First-principles data

| compound | symmetry | case | method | remark | result | experiment |
|---|---|---|---|---|---|---|
| AlGa3Sb4 | Pmm2 | - | PBEsol | - | calculated lowest direct bandgap 0.288 eV | - |
| Al5Ag3 | Amm2 | - | PBEsol | - | DOS within ~0.2 eV of E_F 0.344 states/eV per atom | - |
| KRb3Ni2O4 | Amm2 | - | HSE06 | - | magnetic moment 0.40 μB/atom | - |
| Ni6FeMn | P4/mmm | under biaxial strain of +1.6% in the (001) plane | PBEsol | - | magnetic moment 1.23 μB/atom | - |
| alpha-Si3N4 | - | under biaxial strain of +1.5% in the (0001) plane | PET-OMAD-S (machine-learned potential) | - | E(ε) − E(0) 6.791 meV/atom; average in-plane stress (tensile positive) 6.733 GPa | - |
| VGe3 | Pm-3n | uniaxial [111] strain of +1.5%, laterally clamped | PBE | - | DOS within ~0.2 eV of E_F 0.546 states/eV per atom; maximum site-projected spin moment 1.432 μB | - |
| SrTiO3 | P4mm | - | PBE | without LO-TO splitting | highest Γ-point phonon frequency 544 1/cm | SrTiO3 (cubic perovskite, Pm-3m): highest zone-centre phonon 546.1 cm⁻¹ (single crystal, 300 K, FTIR reflectivity) |
| rock-salt CaO | Fm-3m | under biaxial strain of +3% in the (001) plane | WC | - | E(ε) − E(0) 18.29 meV/atom; average in-plane stress (tensile positive) 6.604 GPa | - |
| TiCsCl3 | P63/mmc | under biaxial strain of -0.5% in the (0001) plane | vdW-DF-cx | doubtful: the k-mesh, or the interpolation on it, may be too coarse | maximum site-projected spin moment 0.982 μB | - |
| cubic BaTiO3 | Pm-3m | -4.5% biaxial strain in the (001) plane, other dimensions held | r²SCAN | - | effective mass of electrons 0.56 m_e | unstrained BaTiO3 (phase not stated): electron mass 10 m_e (smallest effective mass, slightly oxygen-deficient) |
| Sn2AuNi5 | Amm2 | uniaxially strained by -3% along [010] | PET-OMat-S (machine-learned potential) | - | atomic volume 13.8 Å³ per atom | - |
| In2GaAs2Sb | Imm2 | +1.5% biaxial strain in the (001) plane | MACE-MPA-0 (machine-learned potential) | - | atomic volume 30.1 Å³ per atom | - |